Simulation summary

Cu$_{3}$VSSe$_{3}$ (R3m, #160) by PET-OMat-S+D3(BJ) (machine-learned potential) → cell volume per atom 20.0 Å^3/atom
Rh$_{5}$Ni$_{4}$ (C2/m, #12) by PET-OMat-S (machine-learned potential) → cell volume per atom 12.7 Å^3/atom
Ni$_{4}$Ru$_{5}$Cu (P4/mmm, #123) by MACE-MPA-0 (machine-learned potential) → cell volume per atom 12.6 Å^3/atom
Ge$_{2}$Si$_{3}$C$_{2}$ (R3m, #160) by r²SCAN → cell volume per atom 15.0 Å^3/atom
SiSn (I$\bar{4}$m2, #119) by PET-MAD-S 1.6 (machine-learned potential) → cell volume per atom 21.8 Å^3/atom
Sc6WO12 (R-3), +2% uniaxial strain along [1-100] by GGA-PBEsol → cell volume per atom 11.3 Å^3/atom [expt.: unstrained Sc6WO12 (R-3): volume 11.64 Å³/atom (diffraction)]
CsV$_{2}$S$_{2}$O (P4/mmm, #123) by r2SCAN+D3(BJ)-ATM → cell volume per atom 19.6 Å^3/atom
Hf$_{2}$FeSi (Pmmn, #59) by r²SCAN → cell volume per atom 17.0 Å^3/atom